First-principles data

formula  space group  case  method  remark  result  experimental value
Fe1 Pt1 Ru1  #107  -  LDA  not the ground state  net magnetic moment μ 0.51 μB/atom  -
Fe1 Mn1 V4 W2  #25  -  rVV10  -  net magnetic moment μ 0.01 μB/atom  -
Cu1 Fe1 Nb4  #127  2 + 2 superlattice  PBEsol  -  V/N 15.4 Å³ per atom  -
Al5 Co3 Ge1 Ru3  #35  1 + 1 superlattice  MACE-MPA-0 (machine-learned potential)  -  shear modulus (VRH average) 111.9 GPa; isotropic Young's modulus in the Voigt–Reuss–Hill (VRH) scheme 281.9 GPa; maximum zone-centre vibrational frequency of the computational cell 353.6 cm^-1; Poisson's ratio (Hill) 0.260; longitudinal sound velocity vl (polycrystalline) 6.778 km s⁻¹; transverse sound velocity vt of the polycrystalline aggregate 3.861 km s⁻¹  -
Pt2Pd2Fe3Co3  Pmm2  1 + 1 superlattice  OFR2  -  DOS near EF (about ±0.4 eV) 0.905 states/eV per atom; spin polarization near EF -53.70 %; maximum spin magnetic moment on a single atom 2.938 Bohr magnetons  -
ordered TiCoSi0.5Ge0.5  #11  2 + 2 superlattice  PET-OMat-S (machine-learned potential)  -  Debye temperature from elastic constants 501.8 K  -
Co1 Ni3 S2 Se2  #111  2 + 2 superlattice  PET-OMat-S (machine-learned potential)  -  V/N 17.9 Å³ per atom  -
Cu1 Ni1  #164  2 + 2 superlattice  PBEsol  -  mass per unit volume 9.368 g/cc; mean NN distance 2.459 Å; lattice parameter a 2.474 Å; c-axis length 8.179 Å; mean interatomic distance between nickel and its 12 nearest neighbouring atoms 2.472 Å; mean interatomic distance between copper and its 12 nearest neighbouring atoms 2.495 Å  -
TaWAs2  P21/c  2 + 2 superlattice  PET-OMat-S (machine-learned potential)  -  formation enthalpy -0.21 eV atom⁻¹  -
K2ZrTiO6  Cm  1 + 1 superlattice  rMS-RPBEl  doubtful  harmonic mean of the directional hole effective masses 4.839 mₑ  -
ordered CoVSe1.5S1.5  #2  2 + 2 superlattice  MACE-MPA-0 (machine-learned potential)  -  shear modulus (VRH average) 39.56 GPa; isotropic Young's modulus in the Voigt–Reuss–Hill (VRH) scheme 99.23 GPa; Poisson's ratio (Hill) 0.254; longitudinal sound velocity vl (polycrystalline) 4.671 km s⁻¹; transverse sound velocity vt of the polycrystalline aggregate 2.682 km s⁻¹; Debye temperature from elastic constants 347.0 K  -
Ge2 Ir1 Ni1  #26  1 + 1 superlattice  PBEsol  -  DOS near EF (about ±0.4 eV) 0.329 states/eV per atom  -
Al3 Pt3 Ti2  #166  2 + 2 superlattice  PET-OMat-S (machine-learned potential)  -  V/N 15.5 Å³ per atom  -
Ca2 Pt1 Rh1 Si2  #115  1 + 1 superlattice  PBEsol  -  DOS near EF (about ±0.4 eV) 0.532 states/eV per atom  -
Ge2 Ni1 Ru1 Sr1  #119  -  TM  doubtful: it includes the strain energy of another functional's geometry  formation enthalpy -0.51 eV atom⁻¹  -
HfTiS4  P-3m1  4 + 4 superlattice  r²SCAN+rVV10  -  computed band gap 0.38 eV  -
Cl1 I2 Zr1  #40  -  r²SCAN+D3(BJ)  doubtful: the cell's symmetry or starting geometry may have kept it from a lower structure  DOS near EF (about ±0.4 eV) 0.505 states/eV per atom  -
Al1 Nb1 W2  #123  -  rev-vdW-DF2  -  computed band gap 0.00 eV  -
Al2 Ni1 Pt2 Ti1  #38  -  r²SCAN+rVV10  -  DOS near EF (about ±0.4 eV) 0.644 states/eV per atom  -
BaSi2  P6/mmm  -  vdW-DF  -  formation enthalpy -0.38 eV atom⁻¹  BaSi2 (Pnma): formation enthalpy -140 kJ/mol, or -0.484 eV/atom (powder, Knudsen effusion vapour pressures)
ordered BaMo0.5W0.5O4  #13  2 + 2 superlattice  PET-OMat-S (machine-learned potential)  -  B0 54 GPa  -
B1 Hf2  #166  -  TM  doubtful: it includes the strain energy of another functional's geometry  formation enthalpy -0.54 eV atom⁻¹  -
Ti2MoRu4Ag  P4/mmm  -  r2SCAN  -  mass per unit volume 9.859 g/cc; mean NN distance 2.652 Å; lattice parameter a 4.345 Å; c-axis length 6.278 Å; mean interatomic distance between titanium and its 8 nearest neighbouring atoms 2.682 Å  -
Mo1 Ti4  #87  -  MGGAC  -  DOS near EF (about ±0.4 eV) 1.348 states/eV per atom  -